DFT results

According to DFT (PBEsol), Au4MnTe4 (gold manganese telluride) (I-42m) has an electronic DOS in a window of about ±0.2 eV centered on the Fermi energy of 0.416 states/eV per atom, an electron spin polarization in an energy window around EF of 28.87 %, an isotropic shear modulus μ (Hill approximation) of 6.14 GPa, an E_Hill of 17.83 GPa, a C11 of 65.42 GPa and a C12 of 51.43 GPa.
According to DFT (r2SCAN), Nb2WMo4 intermetallic (Fmm2) (under uniaxial strain of +3.6% in the [010] direction) has an electronic DOS in a window of about ±0.2 eV centered on the Fermi energy of 0.529 states/eV per atom, an E(ε) − E(0) of 13.97 meV atom⁻¹ and a uniaxial stress (tension positive) of 7.638 GPa.
According to MS0, Zr3IrCoNiAl3 (P-6) (+3.6% biaxial strain in the (0001) plane) has an electronic DOS in a window of about ±0.2 eV centered on the Fermi energy of 0.425 states/eV per atom.
According to DFT (LDA), IrO2 (iridium oxide) (P4_2/mnm) ([110], [001] shear strain component = +4.5%) has an electronic DOS in a window of about ±0.2 eV centered on the Fermi energy of 0.454 states/eV per atom, an E(ε) − E(0) of 7.519 meV atom⁻¹ and a tangential stress of 5.203 GPa.
According to BEEF-vdW, ZnGaSnBi3 intermetallic (Imm2) (lattice parameters set to ZnGaSnSb3 values) has an electronic DOS in a window of about ±0.2 eV centered on the Fermi energy of 0.132 states/eV per atom.
According to DFT (PBEsol), ErLi2Au3 intermetallic (P4/mmm) (lattice parameters set to LaLi2Au3 values) has an electronic DOS in a window of about ±0.2 eV centered on the Fermi energy of 1.609 states/eV per atom, an electron spin polarization in an energy window around EF of -81.02 % and a largest atomic spin magnetic moment of 2.419 μ_B.
According to DFT (PBEsol), Pd2Al (C2/m) has an electronic DOS in a window of about ±0.2 eV centered on the Fermi energy of 0.271 states/eV per atom, an isotropic shear modulus μ (Hill approximation) of 59.39 GPa, an E_Hill of 160.5 GPa, a Poisson's ratio from the Hill-averaged bulk and shear moduli of 0.352, a vL (polycrystal) of 5.276 km s⁻¹ and a polycrystalline transverse sound velocity of 2.524 km s⁻¹.
At the DFT (PBEsol) level, In5Sn2 intermetallic (C2/m) (under uniaxial strain of +0.5% in the [100] direction) (remark: doubtful) shows an electronic DOS in a window of about ±0.2 eV centered on the Fermi energy of 0.447 states/eV per atom.
At the rSCAN level, MoReIrGe (molybdenum rhenium iridium germanide) (F-43m) (lattice parameters set to MoMnIrGe values) shows an electronic DOS in a window of about ±0.2 eV centered on the Fermi energy of 0.944 states/eV per atom and a mean carrier speed at the Fermi energy of 2.969 10⁵ m/s.
According to optB88-vdW, Hf3Mn2Pd intermetallic (P4/mmm) has an electronic DOS in a window of about ±0.2 eV centered on the Fermi energy of 0.452 states/eV per atom.
At the mBEEF level, Hf3Zr3PdSb2 (P-62m) shows an electronic DOS in a window of about ±0.2 eV centered on the Fermi energy of 0.632 states/eV per atom.
At the r2SCAN+rVV10 level, WPdS2Se2 (P-3m1) shows an electronic DOS in a window of about ±0.2 eV centered on the Fermi energy of 0.278 states/eV per atom.
At the hybrid DFT (HSE06) level, SrCuPb intermetallic (P6_3/mmc) (remark: doubtful: it relaxed to a cell whose proportions differ from the given one's by over 8%) shows an electronic DOS in a window of about ±0.2 eV centered on the Fermi energy of 0.783 states/eV per atom.
According to TM, CuPtCo2O4 (copper platinum cobalt oxide) (P2/m) has an electronic DOS in a window of about ±0.2 eV centered on the Fermi energy of 0.278 states/eV per atom.
At the r2SCAN+SOC level, MgTi3Ru4 (R-3m) (+1% biaxial strain in the (0001) plane) shows an electronic DOS in a window of about ±0.2 eV centered on the Fermi energy of 0.621 states/eV per atom, an E(ε) − E(0) of 2.528 meV atom⁻¹ and an avg. in-plane stress (+ = tension) of 2.916 GPa.
According to DFT (r2SCAN), CoNi6Sb (cobalt nickel antimonide) (P4/mmm) (under biaxial strain of -0.5% in the (110) plane) has an electronic DOS in a window of about ±0.2 eV centered on the Fermi energy of 0.920 states/eV per atom, an electron spin polarization in an energy window around EF of -65.63 %, a largest atomic spin magnetic moment of 2.076 μ_B, an E(ε) − E(0) of 0.697 meV atom⁻¹ and an avg. in-plane stress (+ = tension) of -1.690 GPa.
According to DFT (PBEsol), CsNaCd2Sb2 (P-3m1) (-3% uniaxial strain along [1-100]) has an electronic DOS in a window of about ±0.2 eV centered on the Fermi energy of 0.048 states/eV per atom, an E(ε) − E(0) of 4.780 meV atom⁻¹ and a uniaxial stress (tension positive) of -1.597 GPa.
At the M06-SX level, W3Mo2Ru3 intermetallic (Pm) (at a pressure of 20 GPa) shows an electronic DOS in a window of about ±0.2 eV centered on the Fermi energy of 0.503 states/eV per atom.
According to mBEEF, MnPt7 intermetallic (Cmmm) (under biaxial strain of -0.75% in the (001) plane) has an electronic DOS in a window of about ±0.2 eV centered on the Fermi energy of 1.047 states/eV per atom, an electron spin polarization in an energy window around EF of 13.85 % and a largest atomic spin magnetic moment of 4.084 μ_B.
According to optB88-vdW, HfPdFeGa (F-43m) (remark: not the ground state) has an electronic DOS in a window of about ±0.2 eV centered on the Fermi energy of 0.466 states/eV per atom, a mean carrier speed at the Fermi energy of 3.559 10⁵ m/s, an electron spin polarization in an energy window around EF of 52.02 % and a largest atomic spin magnetic moment of 1.019 μ_B.
At the DFT (LDA) level, Ta4Mo2C3 (P3m1) (on the lattice of Ta4Cr2C3) (remark: doubtful: the average over energy may be far from the value at the Fermi level itself, and can even change the other way) shows an electronic DOS in a window of about ±0.2 eV centered on the Fermi energy of 0.331 states/eV per atom.
According to hybrid DFT (HSE06), ZnP2 (zinc phosphide) (R3m) has an electronic DOS in a window of about ±0.2 eV centered on the Fermi energy of 0.269 states/eV per atom and a mean carrier speed at the Fermi energy of 11.14 10⁵ m/s.
According to TASK, BaCuGa3 intermetallic (I4mm) has an electronic DOS in a window of about ±0.2 eV centered on the Fermi energy of 0.351 states/eV per atom.
According to WC, RhSbS (Pmn2_1) has an electronic DOS in a window of about ±0.2 eV centered on the Fermi energy of 0.051 states/eV per atom.
According to AM05, PbS2 (lead sulfide) (P4/nmm) has an electronic DOS in a window of about ±0.2 eV centered on the Fermi energy of 0.610 states/eV per atom.
At the SCAN+rVV10 level, Na4NiO4 (C2/m) shows an electronic DOS in a window of about ±0.2 eV centered on the Fermi energy of 0.296 states/eV per atom, an electron spin polarization in an energy window around EF of -98.12 % and a largest atomic spin magnetic moment of 0.943 μ_B.
According to DFT (r2SCAN), MoPt intermetallic (Pmma) (under uniaxial strain of -1% in the [100] direction) has an electronic DOS in a window of about ±0.2 eV centered on the Fermi energy of 0.658 states/eV per atom, a mean carrier speed at the Fermi energy of 3.984 10⁵ m/s, an E(ε) − E(0) of 2.440 meV atom⁻¹ and a uniaxial stress (tension positive) of -5.179 GPa.
At the BEEF-vdW level, Co2PtCu4 intermetallic (Imm2) shows an electronic DOS in a window of about ±0.2 eV centered on the Fermi energy of 0.872 states/eV per atom, an electron spin polarization in an energy window around EF of -61.13 % and a largest atomic spin magnetic moment of 1.651 μ_B.
At the hybrid DFT (HSE06) level, MnCoGe (manganese cobalt germanide) (P6_3/mmc) (under uniaxial strain of -0.75% in the [11-20] direction) shows an electronic DOS in a window of about ±0.2 eV centered on the Fermi energy of 0.288 states/eV per atom, an electron spin polarization in an energy window around EF of -17.31 % and a largest atomic spin magnetic moment of 3.960 μ_B. Measurements on MnCoGe (hexagonal Ni2In-type, P63/mmc) find an ordered moment of 2.4 μB (for Mn, NMR).
At the optB86b-vdW level, Co2PdGeSi2 (P4/mmm) shows an electronic DOS in a window of about ±0.2 eV centered on the Fermi energy of 0.681 states/eV per atom, an electron spin polarization in an energy window around EF of -36.79 % and a largest atomic spin magnetic moment of 0.509 μ_B.
At the DFT (r2SCAN) level, 1T-HfTe2 (P-3m1) shows an electronic DOS in a window of about ±0.2 eV centered on the Fermi energy of 0.164 states/eV per atom and a mean carrier speed at the Fermi energy of 3.621 10⁵ m/s.
According to DFT (PBEsol), Cu2GeTe3 (Imm2) (uniaxial strain ∥ [001]: +1%, transverse dimensions constant) has an electronic DOS in a window of about ±0.2 eV centered on the Fermi energy of 0.180 states/eV per atom, an E(ε) − E(0) of 0.545 meV atom⁻¹ and a uniaxial stress (tension positive) of 0.740 GPa.